DFT results

## Cr1 O9 W2 (Cmmm)
MS2 results
average DOS within approximately ±0.4 eV of the Fermi level: 0.241 states/eV per atom

## S7 Se1 Ta1 W3 (P3m1), +1.5% [1$\bar{1}$00]/[0001] shear strain
optB88-vdW results
average DOS within approximately ±0.4 eV of the Fermi level: 0.177 states/eV per atom

## Pt1 Si4 Ta1 Ti2 (Pmmm)
PBE+SOC results
average DOS within approximately ±0.2 eV of the Fermi level: 0.741 states/eV per atom

## As4 Cr4 Cs1 K1 (C2/m)
PBE results
volume per atom: 21 Å^3/atom

## Si3 Sn1 (R3m), -1.5% uniaxial strain parallel to [0001]
PBEsol0 results
remark: doubtful: it includes the strain energy of another functional's geometry
strain energy per atom: 2.354 meV/atom

## Sn4C3Ge (P3m1)
LDA results
average DOS within approximately ±0.2 eV of the Fermi level: 0.260 states/eV per atom

## Al1 Ga1 In2 O6 (R3)
MACE-MPA-0+D3(BJ) (machine-learned potential) results
remark: without LO-TO splitting
top zone-centre optical mode: 646 1/cm

## Sr6SiN2S (P4/mmm)
r2SCAN0 results
theoretical VBM–CBM gap: 1.6 eV

## zinc-blende boron monophosphide (F$\bar{4}$3m), under biaxial strain of +2.4% in the (110) plane
PBEsol results
volume per atom: 12 Å^3/atom
expt.: unstrained BP (F-43m): volume 11.68 Å³/atom (diffraction)

## Bi1 Sb1 Sn1 Te4 (R3m)
rVV10 results
volume per atom: 35 Å^3/atom

## NbWTe4 (P-6m2)
r2SCAN results
average DOS within approximately ±0.2 eV of the Fermi level: 0.528 states/eV per atom

## rubidium bromide (Pm$\bar{3}$m)
LDA results
remark: without LO-TO splitting
top zone-centre optical mode: 89 1/cm
expt.: RbBr (Fm-3m): highest zone-centre phonon 88 cm⁻¹ (film, far-infrared transmission)